First-principles data

crystal & space group & case & measured & theory & remark & result \\
\hline
SnRuSr$_2$O$_6$ & I4/m & under biaxial strain of -0.5% in the (100) plane & - & MACE-MPA-0 (machine-learned potential) & not the ground state & strain energy 0.497 meV/atom; ⟨σ$_{∥}$⟩ (tension positive) -1.203 GPa \\
GeSi$_{2}$O$_{6}$ & C2 & -1.2% uniaxial strain along [001] & - & DFT-LDA & - & volume per atom 12 Å³ per atom \\
ordered Hf$_{0.4}$Zr$_{0.6}$S$_{1.4}$Se$_{0.6}$ & P3m1 & +3% biaxial strain in the (0001) plane & - & LAK & - & average electron effective mass 0.99 mₑ \\
MgZn$_{2}$O$_{3}$ & P3m1 & -1.5% biaxial strain in the (10-10) plane & - & rigid-ion Morse (force field) & - & volume per atom 12 Å³ per atom \\
ordered Sc$_{0.5}$In$_{0.5}$N & R$\bar{3}$m & -2.4% biaxial strain in the (0001) plane, other dimensions held & - & GGA-PBEsol & - & static dielectric constant ε$_{0}$ 34 \\
ordered Ge$_{0.5}$Si$_{0.5}$S$_{2}$ & I$\bar{4}$ & - & - & HSE & - & calculated E$_{g}$^dir 3.650 eV \\
GeF$_{2}$ & Pnma & - & - & GGA-PBEsol & - & calculated E$_{g}$^dir 3.955 eV \\
TiO$_{2}$ & Pnma & - & TiO2 (rutile, P42/mnm): formation enthalpy = -225.7 kcal/mol & GGA-PBE & - & E$_{f}$ -3.0 eV/atom \\
Ba$_{2}$TiVS$_{6}$ & P$\bar{3}$m1 & +0.75% uniaxial strain along [11-20] & - & GGA-PBEsol & - & strain energy 0.213 meV/atom; uniaxial stress σ (positive in tension) 0.533 GPa \\
LuFe$_{2}$O$_{4}$ & C2/m & +2% biaxial strain in the (001) plane & unstrained LuFe2O4 (charge-ordered layered rhombohedral-derived, R-3m): saturation moment per atom = 0.4143 μB (magnetisation) & PW91 & - & magnetic moment per atom 0.0 Bohr magnetons per atom \\
CdPb3STe3 & Pmm2 & - & - & GGA-PBE & - & orientationally averaged effective hole mass (harmonic average) 0.546 mₑ \\
BaSn$_{5}$ & P6/mmm & - & - & GGA-PBE & without LO-TO splitting & ω$_{max}$(Γ) 120 cm-1 \\
CO$_{2}$ & C222$_{1}$ & - & CO2 (alpha-CO2 (cubic), Pa-3): highest zone-centre phonon = 2344 cm⁻¹ (film, 65 K, infrared transmission spectroscopy) & GGA-PBE & without LO-TO splitting & ω$_{max}$(Γ) 1198 cm-1 \\
Ca$_{2}$TiPbO$_{6}$ & P4/mmm & - & - & TPSS & - & E$_{f}$ -2.3 eV/atom \\
Fe$_{2}$PtCo & Pmmm & on the lattice of Fe2PtPd & - & GGA-PBEsol & - & average nearest-neighbour interatomic distance 2.582 angstrom; mean Co-site bond distance (CN = 12) 2.634 angstrom \\
rutile-type ZrO2 & P42/mnm & +2.4% biaxial strain in the (001) plane & - & GGA-PBEsol & - & strain energy 14.30 meV/atom; ⟨σ$_{∥}$⟩ (tension positive) 7.580 GPa \\
MnZnO$_{3}$ & R32 & - & - & AM05 & - & highest spin moment of any atom 2.257 μ_B \\
ordered NaCl$_{0.8}$I$_{0.2}$ & P4/mmm & - & - & HSE03 & - & calculated bandgap energy 3.6 eV \\
ordered GeS$_{0.5}$Se$_{0.5}$ & R$\bar{3}$m & - & - & SevenNet-0 (machine-learned potential) & - & bulk modulus K 57 GPa \\
ordered Sn$_{0.2}$Si$_{0.3}$Ge$_{0.5}$ & C2 & - & - & PW91+SOC & - & orientationally averaged effective hole mass (harmonic average) 0.080 mₑ \\
CaZn$_{3}$S$_{3}$Se & P3m1 & - & - & GGA-PBEsol & - & density ρ 3.806 g/cc; average nearest-neighbour interatomic distance 2.369 angstrom; lattice constant a 3.943 angstrom; lattice parameter c 13.33 angstrom; mean Ca-site bond distance (CN = 4) 2.656 angstrom \\
Mn3RuGe4 & R3 & at 4 GPa & - & GGA-PBEsol & - & mean density of states in a window of roughly ±0.2 eV centred on E$_{F}$ 0.585 states/eV per atom; spin polarization around the Fermi energy -15.45 %; highest spin moment of any atom 2.232 μ_B \\
rock salt BaO & Fm$\bar{3}$m & - & - & PET-OMat-S (machine-learned potential) & - & volume per atom 22 Å³ per atom \\
LaBiAl$_{2}$O$_{6}$ & P4/nbm & - & - & GGA-PBEsol & - & volume per atom 11 Å³ per atom \\